Simulation summary

[optB86b-vdW] fcc cobalt metal: elastic constant C12 = 184.2 GPa, elastic constant C44 = 154.3 GPa, largest spin moment on one atom = 1.583 μB, Poisson's ratio (Hill average) = 0.294, longitudinal speed of sound in a polycrystal = 6.335 km/s, transverse speed of sound in a polycrystal = 3.424 km/s; vs experiment: C12 = 160 GPa (298 K), C44 = 92 GPa (298 K), Poisson's ratio = 0.337 (β (fcc), 298 K); Co (P63/mmc): transverse speed of sound = 3 km/s; Co (cubic close-packed (fcc), nanocrystalline, Fm-3m): ordered moment = 1.8 μB (film, 21.6 nm, for Co, 300 K, SQUID magnetometry); Co (hcp, P63/mmc): longitudinal speed of sound = 5730 m/s (293 K)
[DFT (PBEsol)] γ-nickel: elastic constant C12 = 185.7 GPa, elastic constant C44 = 153.0 GPa, largest spin moment on one atom = 0.708 μB; vs experiment: C12 = 154.8 GPa (single crystal, 4 K, 10 MHz pulse-echo), C44 = 118.5 GPa (single crystal, 298 K, demagnetised), ordered moment = 0.62 μB (for Ni, neutron scattering)